DFT results

CsK2Cu3P2 [R-3m] / HSE / calculated lowest direct bandgap: 1.99 eV / calculated band gap with SOC: 1.99 eV
tetragonal lithium metaborate [I-42d, no. 122] / r²SCAN / calculated lowest direct bandgap: 8.27 eV [experiment: LiBO2 (P21/c): optical gap = 7.56 eV (vacuum-UV transmission cutoff)]
orthorhombic MgCd2Te3 [Cmc2_1, no. 36] / HSE / calculated lowest direct bandgap: 2.20 eV
monoclinic Sr5Au2O7 [C2/m, no. 12] / r²SCAN / calculated lowest direct bandgap: 1.21 eV / calculated band gap with SOC: 0.82 eV
tetragonal Na2TlVO4 [I-42m, no. 121] / HSE / calculated lowest direct bandgap: 4.44 eV
rhombohedral Ir2Si3Se3 [R-3, no. 148] / HSE / calculated lowest direct bandgap: 2.01 eV / calculated band gap with SOC: 1.65 eV
tetragonal MgHgSn2As4 [I-4, no. 82] / HSE / calculated lowest direct bandgap: 0.46 eV / calculated band gap with SOC: 0.34 eV
rhombohedral ordered GeTe0.25Se0.75 [R3m, no. 160] / HSE / calculated lowest direct bandgap: 0.37 eV